{"formula": "(010) orthorhombic La2PtCuGe4 surface", "sg": "Amm2", "case": "8.7 Å film", "xc": "GGA-PBEsol", "specific surface energy [J/m^2]": 1.25}
{"formula": "tetragonal Cd5S4Se", "sg": "I-4", "xc": "GGA-PBEsol", "remark": "without LO-TO splitting", "highest phonon wavenumber at q = 0 (without LO–TO splitting) [cm-1]": 289}
{"formula": "(100) tetragonal Tl2ZnF4 surface", "sg": "I4/mmm", "case": "10.3 Å film", "xc": "r2SCAN+SOC", "E_vac − E_CBM [eV]": 2.95}
{"formula": "BaGeOsO6", "sg": "P312", "case": "neutral Cu interstitial, 27-atom cell", "xc": "PBE0", "remark": "doubtful: differences from other cells or methods may come from unequal k-meshes, smearings or other settings", "largest single-site spin moment (m_max) [μB]": 0.988}
{"formula": "(101) tetragonal FeCo2Al3 surface", "sg": "P4/mmm", "case": "5.4 Å film", "xc": "GGA-PBEsol", "DOS near EF (about ±0.2 eV) [states/eV per atom]": 0.850, "near-EF spin polarization [%]": -35.15, "largest single-site spin moment (m_max) [μB]": 1.905}
{"formula": "orthorhombic Cs2Rb2Na8AsP3", "sg": "Fmm2", "xc": "SevenNet-0 (machine-learned potential)", "remark": "doubtful: it relaxed to a cell whose proportions differ from the given one's by over 8%", "shear modulus (VRH average) [GPa]": 8.86, "VRH Young's modulus [GPa]": 22.12, "frequency of the highest optical mode at Γ in the computed cell [cm-1]": 211.0, "mixing energy relative to CsRbNa4As2 and CsRbNa4P2 in the Pmm2 structure [meV atom⁻¹]": 0.502, "ν_VRH": 0.248, "aggregate compressional wave velocity VP [km s⁻¹]": 3.252}
{"formula": "cubic Zn4SSe3", "sg": "P-43m", "case": "V_S (q = 0) center, 32-atom cell", "xc": "DFT-LDA", "calculated largest gap near EF [eV]": 1.750, "calculated HOMO-LUMO gap [eV]": 1.750}
{"formula": "Ruddlesden–Popper Sr3Ti2O7", "sg": "I4/mmm", "case": "P substituting for Ti, 1 in 8", "xc": "B1WC", "remark": "doubtful", "net magnetic moment of the simulation cell (spin only) [μB]": 0.000, "largest single-site spin moment (m_max) [μB]": 0.000}
{"formula": "(001) orthorhombic LaCoO3 surface", "sg": "Pnma", "case": "5.4 Å film", "xc": "r²SCAN", "specific surface energy [J/m^2]": 1.43}
{"formula": "In2Ga5AlP8", "sg": "P3m1", "case": "neutral In vacancy (site 1 of 2), 48-atom cell, from the pure elements", "xc": "r2SCAN+D3(BJ)-ATM", "defect formation enthalpy ΔHf [eV]": 3.63}
{"formula": "triclinic Hf2Zr3Se10", "sg": "P-1", "case": "As_Se center (site 3 of 5), 1 in 20", "xc": "vdW-DF-cx", "remark": "doubtful: it includes the strain energy of another functional's geometry", "ΔE_sub [eV]": 1.88}
{"formula": "U2Ni2Sn", "sg": "P4/mbm", "case": "Co substituting for Ni, 25% Co", "xc": "DFT-LDA", "DOS near EF (about ±0.4 eV) [states/eV per atom]": 2.035, "near-EF spin polarization [%]": 12.77, "net magnetic moment of the simulation cell (spin only) [μB]": 1.676, "largest single-site spin moment (m_max) [μB]": 0.430}
{"formula": "(11-20) rhombohedral BaThSb2 surface", "sg": "R-3m", "case": "4.6 Å film", "xc": "HISS", "ionization energy [eV]": 4.43}
{"formula": "Sr2Cu3O5", "sg": "Cmmm", "xc": "GGA-PBEsol", "enthalpy of formation [eV per atom]": -1.54}
{"formula": "triclinic Ga3BNAs3", "sg": "P1", "case": "Ga_As (q = 0) center (next to 4 Ga), 32-atom cell, from the pure elements", "xc": "HSE", "remark": "doubtful: it includes the strain energy of another functional's geometry", "defect formation enthalpy ΔHf [eV]": 2.01}
{"formula": "monoclinic Pb2Ti4O9F2", "sg": "C2/m", "case": "V_Ti (q = 0) center (next to 1 F and 5 O), 34-atom cell", "experiment": "undoped Pb2Ti4O9F2 (C2/m): optical gap = 3.0 eV (at an unstated temperature, by diffuse reflectance spectroscopy)", "xc": "HSE", "calculated largest gap near EF [eV]": 1.178, "calculated HOMO-LUMO gap [eV]": 0.884, "net magnetic moment of the simulation cell (spin only) [μB]": 2, "largest single-site spin moment (m_max) [μB]": 0.802}
{"formula": "Ag3Cu", "sg": "P-6m2", "case": "(11-20) surface, 7.0 Å film", "xc": "DFT-LDA", "remark": "doubtful: the cells may differ in a second way, such as a distortion that only some of them made, so their differences needn't come from the stated change", "DOS near EF (about ±0.2 eV) [states/eV per atom]": 0.316}
{"formula": "monoclinic Ba4Sr2N3H3", "sg": "C2/m", "xc": "HSE", "calculated band gap [eV]": 2.63}
{"formula": "(11-20) rhombohedral Cs2K2CdP2 surface", "sg": "R-3m", "case": "11.5 Å film", "xc": "HSE", "ionization energy [eV]": 2.80}
{"formula": "tetragonal TiAg3Zn12", "sg": "P4/mmm", "case": "Cd_Ag center (site 1 of 2), 1 in 6", "xc": "GGA-PBEsol", "DOS near EF (about ±0.4 eV) [states/eV per atom]": 0.310}
{"formula": "chalcopyrite MgSiP2", "case": "Ge_P center, 1 in 20", "xc": "vdW-DF2", "remark": "doubtful: it includes the strain energy of another functional's geometry", "ΔE_sub [eV]": 1.90}
{"formula": "monoclinic Fr4IrO4", "sg": "C2/m", "case": "V_Fr (q = 0) center (4-fold site), 36-atom cell", "xc": "r²SCAN", "remark": "not the ground state", "net magnetic moment of the simulation cell (spin only) [μB]": 11, "largest single-site spin moment (m_max) [μB]": 1.298}
{"formula": "Ga6Te4SeS", "sg": "Cm", "xc": "rVV10", "volume per atom [Å³/atom]": 29.0}
{"formula": "(100) tetragonal Cs2NiBr5 surface", "sg": "I4mm", "case": "7.5 Å film", "xc": "HSE", "remark": "doubtful: it includes the strain energy of another functional's geometry", "specific surface energy [J/m^2]": 0.09}
{"formula": "Ru2NiAl3", "sg": "P4/mmm", "case": "(110) surface, 6.3 Å film", "xc": "GGA-PBEsol", "specific surface energy [J/m^2]": 2.31}
{"formula": "monoclinic TaMoS3Te", "sg": "Pm", "case": "As_S center (site 1 of 6), 1 in 12", "xc": "optB88-vdW", "remark": "doubtful: it includes the strain energy of another functional's geometry", "ΔE_sub [eV]": 1.88}
{"formula": "tetragonal SrGa6", "sg": "P4/mmm", "case": "Sr_i (q = 0) center, 28-atom cell", "xc": "GGA-PBEsol", "DOS near EF (about ±0.4 eV) [states/eV per atom]": 0.281}
{"formula": "WAl12", "sg": "Im-3", "case": "Hg substituting for Al, 1 in 24", "xc": "GGA-PBEsol", "ΔE_sub [eV]": 0.58}
{"formula": "Cd9Al2Zn13O24", "sg": "P31m", "case": "middle pair", "xc": "GGA-PBEsol", "remark": "doubtful: the moment doesn't fit the electron count, so bands are partly filled on this k-mesh", "net magnetic moment of the simulation cell (spin only) [μB]": 0.848, "largest single-site spin moment (m_max) [μB]": 0.021}
{"formula": "(010) monoclinic CoTi2S4 surface", "sg": "C2/m", "case": "8.3 Å film", "xc": "GGA-PBEsol", "remark": "doubtful", "calculated band gap [eV]": 0.00}
{"formula": "monoclinic La2Y3GaSe4", "sg": "Cm", "xc": "GGA-PBEsol", "volume per atom [Å³/atom]": 25.3}
{"formula": "monoclinic NiCuAl2", "sg": "Cm", "case": "V_Al (q = 0) center (next to 9 Al and 3 Ni), 36-atom cell, from the pure elements", "xc": "r2SCAN+rVV10", "defect formation enthalpy ΔHf [eV]": 1.56}